PET-OMAD-S (machine-learned potential) run on Zn6CdS7 (space group R3m) finished: frequency of the lowest Γ-point optical mode (negative values denote imaginary frequencies) = 32.09 cm⁻¹, lattice thermal conductivity at 300 K, averaged over x, y and z = 14.63 W m⁻¹ K⁻¹, in-plane (⊥ c) lattice thermal conductivity at 300 K = 16.04 W m⁻¹ K⁻¹, c-axis phonon thermal conductivity κph at T = 300 K = 11.82 W m⁻¹ K⁻¹, average κL at 300 K (isotopically pure) = 15.81 W m⁻¹ K⁻¹
MACE-MPA-0 (machine-learned potential) run on Ce2O2Te (space group P-3m1) finished: V/N = 21 Å^3/atom; vs experimental value: Ce2O2Te (I4/mmm): volume 21.38 Å³/atom (diffraction)
GGA-PBEsol run on ordered Mg0.5Zn1.5Pd (space group P6/mmm) finished: frequency of the lowest Γ-point optical mode (negative values denote imaginary frequencies) = 25.18 cm⁻¹
r2SCAN meta-GGA run on BiSbO4 (bismuth antimonate) (space group I41/a) finished: E_f = -1.4 eV/atom
GGA-PBEsol run on AlGa2PAs2 (space group P3m1) finished: elastic stiffness c13 = 36.94 GPa, elastic stiffness c33 = 151.4 GPa, elastic stiffness c44 = 38.98 GPa, Voigt-Reuss-Hill Poisson ratio ν_VRH = 0.254, Vickers hardness predicted by an empirical model = 6.722 GPa, polycrystalline longitudinal sound velocity = 5.542 km s⁻¹
GAM run on In2CdCu2Se5 (space group Cm) (remark: without LO-TO splitting) finished: top zone-centre optical mode = 197 cm⁻¹
r2SCAN meta-GGA run on LiYS2 (space group I41/amd) finished: unit-cell edge length a = 5.430 angstrom, c-axis length = 11.19 angstrom, crystallographic density Dx = 3.222 g cm⁻³, avg. NN distance rNN = 2.716 angstrom
SCAN run on NaTaF6 (sodium hexafluorotantalate) (space group Fm-3m) finished: E_f = -3.4 eV/atom